Simulation summary

1. trigonal sodium hafnium nitride (NaHf2N3) (space group P-3m1, no. 164): HSE06 volume 13 Å³ per atom
2. PtRhAl2 (space group I4/mmm): r²SCAN resistivity times mean free path, ρλ (in the basal plane) 18.01 10⁻¹⁶ Ω m², resistivity times mean free path, ρλ (along c) 6.438 10⁻¹⁶ Ω m²
3. trigonal Ba3 O1 S2 (space group P-3m1, no. 164): LDA (remark: without LO-TO splitting) top optical phonon 301 cm⁻¹
4. rhombohedral Al5 As2 Sb3 (space group R-3m, no. 166), (11-20) biaxial strain, ε = -2%: PET-OMAD-S (machine-learned potential) (remark: without LO-TO splitting) top optical phonon 286 cm⁻¹
5. Ti2TaBi (space group P4/mmm): HSE12s density of states within about 0.2 eV of the Fermi level 0.680 states/eV per atom, mean Fermi velocity 3.818 10⁵ m/s, shear modulus (Hill average) 75.44 GPa, Young's modulus (Hill average) 192.3 GPa, elastic constant C11 226.9 GPa, elastic constant C12 105.9 GPa
6. monoclinic B1 Ga1 In1 P3 (space group Cm, no. 8): PET-MAD-S 1.6 (machine-learned potential) shear modulus (Hill average) 58.80 GPa, Young's modulus (Hill average) 145.3 GPa, Poisson's ratio (Hill average) 0.236, Vickers hardness (empirical estimate) 8.879 GPa, longitudinal speed of sound in a polycrystal 6.280 km/s, transverse speed of sound in a polycrystal 3.692 km/s
7. rhombohedral intermetallic NbAgCo3Ni (space group R3m, no. 160): WC density of states within about 0.2 eV of the Fermi level 1.047 states/eV per atom, spin polarisation near the Fermi level -44.75 %, largest spin moment on one atom 1.020 μB
8. monoclinic Au1 Cl2 I1 K1 Rb3 (space group Pm, no. 6): PBEsol+D3(BJ) calculated band gap 3.2 eV
9. hexagonal zirconium copper silicide (ZrCuSi) (space group P-6m2, no. 187): SCAN volume 16 Å³ per atom
10. orthorhombic intermetallic La2RhGa (space group Amm2, no. 38): OFR2 energy of formation -0.7 eV per atom
11. monoclinic magnesium cadmium zinc oxide (MgCdZnO3) (space group P2_1/m, no. 11): LDA volume 11 Å³ per atom
12. Zn2SnSiO6 (space group R3): N12-SX calculated smallest direct gap 4.259 eV
13. tetragonal Cu1 F1 Se1 Sr1 (space group P4/nmm, no. 129), -1% uniaxial strain parallel to [110]: HISS calculated smallest direct gap 2.963 eV, energy relative to the unstrained cell 0.386 meV/atom, uniaxial stress, positive in tension -0.680 GPa [expt.: Cu1 F1 Se1 Sr1 (P4/nmm): band gap 2.8 eV (film, UV-vis-NIR optical transmission)]
14. rhombohedral Pb3 Pt1 S7 Te1 (space group R3m, no. 160): MACE-MPA-0 (machine-learned potential) (remark: without LO-TO splitting) top optical phonon 297 cm⁻¹
15. Nb2Ag (space group Fmmm): r²SCAN density of states within about 0.2 eV of the Fermi level 0.652 states/eV per atom, mean Fermi velocity 4.654 10⁵ m/s
16. rock salt SrO (space group Fm-3m, no. 225), -0.8% uniaxial strain parallel to [111]: HSE06 calculated smallest direct gap 4.878 eV [expt.: unstrained SrO (NaCl structure, Fm-3m): smallest direct gap 5.79 eV (2 K, at X)]
17. HgSc4As4Se (space group R3m): HSE06 lowest optical phonon at the zone centre (negative if imaginary) 16.02 cm⁻¹
18. orthorhombic Be4 Cd1 S2 Se3 (space group Imm2, no. 44), -3% uniaxial strain parallel to [010]: HSE06 calculated smallest direct gap 2.889 eV
19. tetragonal intermetallic IrNiCuAl3 (space group P4mm, no. 99): r²SCAN volume 13 Å³ per atom
20. orthorhombic Ga (space group Cmcm, no. 63), under an applied pressure of 9 GPa: PBEsol (remark: doubtful) lattice constant b 7.840 Å [expt.: Ga (Cmcm): a = 2.9, b = 8.13, c = 3.17 Å (257 K, diffraction, on the paper's own axes)]
21. orthorhombic yttrium aluminum nitride (YAl3N4) (space group Pmm2, no. 25): r²SCAN density 3.905 g/cm³, mean distance to the nearest neighbour 1.941 Å, lattice constant a 3.248 Å, lattice constant b 6.744 Å, lattice constant c 4.386 Å, mean distance from the Al site to its 4 nearest neighbours 1.921 Å
22. hexagonal intermetallic HfCuZn (space group P-6m2, no. 187): LDA volume 15 Å³ per atom
23. rhombohedral S1 Se2 Y2 (space group R-3m, no. 166): rVV10 hole mass (harmonic mean over directions) 0.915 m_e, shear modulus (Hill average) 17.48 GPa, Young's modulus (Hill average) 44.92 GPa, elastic constant C11 87.28 GPa, elastic constant C12 25.64 GPa
24. HfNbV4 (space group F-43m): PET-OMat-S (machine-learned potential) lowest optical phonon at the zone centre (negative if imaginary) 150.4 cm⁻¹
25. trigonal As2 O3 (space group P31c, no. 159), under an applied pressure of 5 GPa: r²SCAN volume 13 Å³ per atom [expt.: As2 O3 (P21/c) at ambient pressure: volume 16.56 Å³/atom (diffraction)]
26. orthorhombic P1 Se1 Zn1 (space group Pmn2_1, no. 31): r²SCAN density 4.983 g/cm³, mean distance to the nearest neighbour 2.277 Å, lattice constant a 3.630 Å, lattice constant b 5.197 Å, lattice constant c 6.193 Å, mean distance from the Zn site to its 6 nearest neighbours 2.599 Å
27. tetragonal Al1 B2 N3 (space group I-4m2, no. 119), under an applied pressure of 12 GPa: PBEsol calculated band gap 3.0 eV
28. monoclinic Ge2 O7 Y2 (space group C2/m, no. 12), (001) biaxial strain, ε = -1%: GW (G₀W₀@r2SCAN) calculated band gap 6.5 eV
29. tetragonal intermetallic Ag8Al (space group I4/mmm, no. 139): PBEsol (remark: without LO-TO splitting) top optical phonon 202 cm⁻¹
30. trigonal S4 Se4 Ta1 V3 (space group P3m1, no. 156): LDA (remark: doubtful: it includes the strain energy of another functional's geometry) energy of formation -0.8 eV per atom
31. TaPd5 (space group Cmmm), +0.8% biaxial strain in the (010) plane: MACE-MPA-0 (machine-learned potential) volume 16 Å³ per atom
32. monoclinic intermetallic AuGa (space group P2_1/m, no. 11), keeping the AuSn lattice: HSE06 density of states within about 0.2 eV of the Fermi level 0.314 states/eV per atom, mean Fermi velocity 10.26 10⁵ m/s